Simulation summary

Formula, Symmetry, System, Functional, Result, measured
rhombohedral CdZn3SeTe3, "R3m, No. 160", -, HSE06, calculated VBM–CBM gap 1.81 eV, -
SrAu2Al3, P6/mmm, -, HSE06, V/N 20.0 Å^3/atom, -
tetragonal YRh4P3, "P4/mmm, No. 123", -, LDA, "near-Fermi-level density of states (DOS, window half-width ≈ 0.2 eV) 0.426 states/eV per atom", -
InAl4AsSb4, R3m, -0.75% uniaxial strain along [11-20], HSE06, calculated VBM–CBM gap 0.51 eV, -
tetradymite-type Bi2Te2Se, R-3m, -, GW (G0W0@r2SCAN), calculated VBM–CBM gap 0.67 eV, "band gap = 0.28 eV (kawazulite, rhombohedral tetradymite-type, 295 K, infrared transmission)"
trigonal La2C, "P-3m1, No. 164", -, r2SCAN-L, V/N 27.8 Å^3/atom, -
tetragonal ZnBeSi2As4, "I-4, No. 82", -, PBEsol, harmonic average of the effective mass of holes over crystal directions 0.203 m₀; Hill-averaged shear modulus GH 50.87 GPa; isotropic Young's modulus in the Voigt–Reuss–Hill (VRH) scheme 125.5 GPa; elastic constant C11 126.4 GPa; elastic constant C12 53.59 GPa, -
rhombohedral Ti2GeN, "R-3m, No. 166", -, r2SCAN+D3(BJ)-ATM, "intraband plasma frequency ωp (isotropic average) 5.351 eV; bare in-plane plasma frequency ωp,ab 5.841 eV; intraband plasma frequency ωp (E ∥ c) 4.201 eV; product of resistivity and electron mean free path, averaged over directions 10.13 10⁻¹⁶ Ω m²; basal-plane ρλ 8.637 10⁻¹⁶ Ω m²; product of resistivity and electron mean free path along the c direction 15.49 10⁻¹⁶ Ω m²", -
trigonal TiV3C2, "P3m1, No. 156", cell parameters taken from TiTa3C2, PBEsol+SOC, "near-Fermi-level density of states (DOS, window half-width ≈ 0.2 eV) 1.051 states/eV per atom; maximum local spin moment 0.423 μ_B; maximum absolute m_orb over all atomic sites 0.008 μ_B", -
InTe, Immm, -, r2SCAN, V/N 30.1 Å^3/atom, InTe (Fm-3m): volume = 29.22 Å³/atom (diffraction)
In2Ga2BAs5, I-4m2, -, HSE06, calculated smallest direct gap 0.559 eV, -
zinc-blende ZnS, "F-43m, No. 216", uniaxial strain ∥ [001]: -1%, r2SCAN, V/N 19.5 Å^3/atom, unstrained ZnS (F-43m): volume = 19.09 Å³/atom (diffraction)